Computed values

Calculations on CuHg2AlSe2S2 (Fmm2) with LDA (VWN) yield a computed E_gap of 0.00 eV.
With DD-r2SCANH, we obtain for MgBi2Te4 (R-3m) a computed E_gap of 1.25 eV.
With HSE06, we obtain for wurtzite BAs (P63mc) (-1.5% uniaxial strain along [0001]) a computed E_gap of 1.70 eV. In experiments on unstrained BAs (F-43m), the band gap is 1.8 eV (approximate value).
Calculations on RbRhS2 (R-3m) with HSE06 yield a computed E_gap of 2.20 eV.
With GW (G0W0 from r2SCAN), we obtain for ordered In0.25Ga0.75N (R3m) (+1.5% [1-100]/[11-20] shear strain) a computed E_gap of 1.61 eV. In the lab, In0.25Ga0.75N (alloy, wurtzite, P63mc) shows a band gap of 2.71 eV (film, spectroscopic ellipsometry).
Calculations on YN (P6_3/mmc) with revPBE0 yield a computed E_gap of 2.46 eV. Measurements on YN (Fm-3m) find a band gap of 1.5 eV.
With M11-L, we obtain for Ga3PAs2 (P6_3mc) a computed E_gap of 1.15 eV.
Calculations on CaAgMgSi2 (I-4m2) (lattice parameters set to CaAgZnSi2 values) with HISS yield a computed E_gap of 0.00 eV.
Calculations on Ba2CaZn3O3S3 (R3) (under biaxial strain of -3% in the (0001) plane) with WC yield a computed E_gap of 2.52 eV.
With mBJ, we obtain for scheelite-type BaMoO4 a computed E_gap of 4.75 eV. Measurements on BaMoO4 (I41/a) find an optical gap of 4.47 eV (scheelite, powder, ball-milled 30 min at 850 rpm, crystallite size 27 nm, UV-Vis absorption).
With r2SCAN, we obtain for ordered Ba2Si0.5Ge0.5O2Se2 (Pm) a computed E_gap of 2.54 eV.
With HSE06, we obtain for SnSi4 (Imm2) (on the lattice of GeSi4) a computed E_gap of 0.60 eV.